tetragonal CP2Sr2Y2 (P4mm, tetragonal) | r²SCAN | volume per atom: 28.5 Å³/atom
L12 Pt3Sn (Pm-3m) | r²SCAN | volume per atom: 16.3 Å³/atom [measured: volume = 16.00 Å³/atom (diffraction)]
tetragonal CoMn2Pd2 (I4/mmm, tetragonal) | r²SCAN | volume per atom: 13.8 Å³/atom
Cs8Pb3Sn2S4 (P1) | r²SCAN+rVV10 | volume per atom: 42.3 Å³/atom
ZrMo2N4 (P212121) | r²SCAN | volume per atom: 11.3 Å³/atom
tetragonal Ge2P2Zn (I4_1/amd, tetragonal) | r²SCAN+rVV10 | volume per atom: 20.4 Å³/atom
monoclinic AlCa3Sb4Sc (C2/m, monoclinic) | r²SCAN | volume per atom: 29.0 Å³/atom
orthorhombic GeO5W (Pmc2_1, orthorhombic) | r²SCAN | volume per atom: 13.5 Å³/atom
tetragonal Nb4Si3 (I4/mcm, tetragonal) | r²SCAN | volume per atom: 17.4 Å³/atom
orthorhombic B4ScTa (Immm, orthorhombic) | r²SCAN | volume per atom: 9.4 Å³/atom
trigonal Fe2Na2O9Ru2 (P-3c1, trigonal) | r²SCAN | volume per atom: 10.7 Å³/atom
triclinic As3Ba3Rh (P-1, triclinic), spin polarisation off | r²SCAN | volume per atom: 29.1 Å³/atom
LaGa3O6 (C2/c) | r²SCAN | volume per atom: 12.1 Å³/atom
trigonal CaCd2P2 (P-3m1, trigonal) | r²SCAN | volume per atom: 22.4 Å³/atom [measured: volume = 22.28 Å³/atom (diffraction)]
orthorhombic GePdV (Pnma, orthorhombic) | PBEsol | volume per atom: 14.5 Å³/atom
LaCu2InO5 (P21/m) | r²SCAN | volume per atom: 12.6 Å³/atom